{"formula": "SnGe4Te5", "sg": "Cm", "case": "(010) surface, 8.4 Å film", "xc": "GGA-PBEsol", "calculated band gap [eV]": 0.47}
{"formula": "YNbO4", "sg": "P21", "case": "(100) surface, 15.6 Å film", "xc": "PBE0@PBE", "ionization potential [eV]": 8.37}
{"formula": "Li2CSe3", "sg": "P6_3/mcm", "case": "neutral missing Se atom, 36 atoms/cell", "xc": "GGA-PBE", "mean outward shift of the defect site's first shell of neighbours [Å]": 0.552, "largest shift of a host atom [Å]": 1.260}
{"formula": "L12 Ni3Fe", "sg": "Pm-3m", "case": "(111) slab, thickness t = 4.0 Å", "xc": "GGA-PBEsol", "work function [eV]": 5.12}
{"formula": "GaAlO3", "sg": "R3c", "case": "(11-20) surface, 4.9 Å film", "xc": "GGA-PBE", "remark": "doubtful: it includes the strain energy of another functional's geometry", "surface energy [J/m²]": 1.49}
{"formula": "FeTaSe4", "sg": "Cm", "case": "sheet, 4 layers", "xc": "optB88-vdW", "remark": "doubtful", "work function [eV]": 5.09}
{"formula": "wurtzite AlN", "sg": "P63mc", "case": "(10-10) surface, 10.8 Å film", "lab value": "AlN (P63mc): electron affinity 1.9 eV", "xc": "GGA-PBE", "electron affinity [eV]": 3.01}
{"formula": "GaAs (gallium(III) arsenide)", "case": "neutral missing Ga atom, supercell of 32 atoms, under gallium-rich conditions", "xc": "GGA-PBEsol", "defect formation energy [eV]": 3.37}
{"formula": "PdAu2", "sg": "Cmcm", "case": "(001) slab, thickness t = 6.2 Å", "xc": "GGA-PBE", "mean distance to the nearest neighbour [Å]": 2.853, "distance between the film's outermost nuclei [Å]": 4.099, "shortest distance between two atoms [Å]": 2.840}
{"formula": "half-Heusler MgCuBi", "case": "(110) slab, thickness t = 11.2 Å", "xc": "PBE+D3(BJ)", "calculated band gap [eV]": 0.00}
{"formula": "NaTi2O4", "sg": "Fd-3m", "xc": "GGA-PBEsol", "density [g/cm³]": 3.797, "mean distance to the nearest neighbour [Å]": 2.026, "lattice constant a [Å]": 8.615, "mean distance from Na to its 4 nearest neighbours [Å]": 2.141}
{"formula": "rutile germanium oxide", "case": "-0.5% biaxial strain in the (001) plane", "lab value": "unstrained GeO2 (rutile, P42/mnm): band gap 4.68 eV (10 K, optical absorption)", "xc": "HSE06@PBE", "calculated widest gap near the Fermi level [eV]": 3.481, "calculated gap between filled and empty levels [eV]": 3.481}
{"formula": "ordered InSe0.5S0.5", "sg": "R3m", "xc": "TPSS", "calculated smallest direct gap [eV]": 0.693}
{"formula": "ThCoAu", "sg": "P6_3/mmc", "xc": "PET-OMat-S (machine-learned potential)", "volume [Å³ per atom]": 21.2}
{"formula": "Sn5Si7", "sg": "Cm", "xc": "GGA-PBE", "density of states within about 0.4 eV of the Fermi level [states/eV per atom]": 0.086}
{"formula": "rutile zinc difluoride", "sg": "P4_2/mnm", "case": "(001) slab, thickness t = 7.9 Å", "lab value": "bulk ZnF2 (P42/mnm): band gap 7.0 eV", "xc": "HSE06@PBE", "calculated band gap [eV]": 5.87}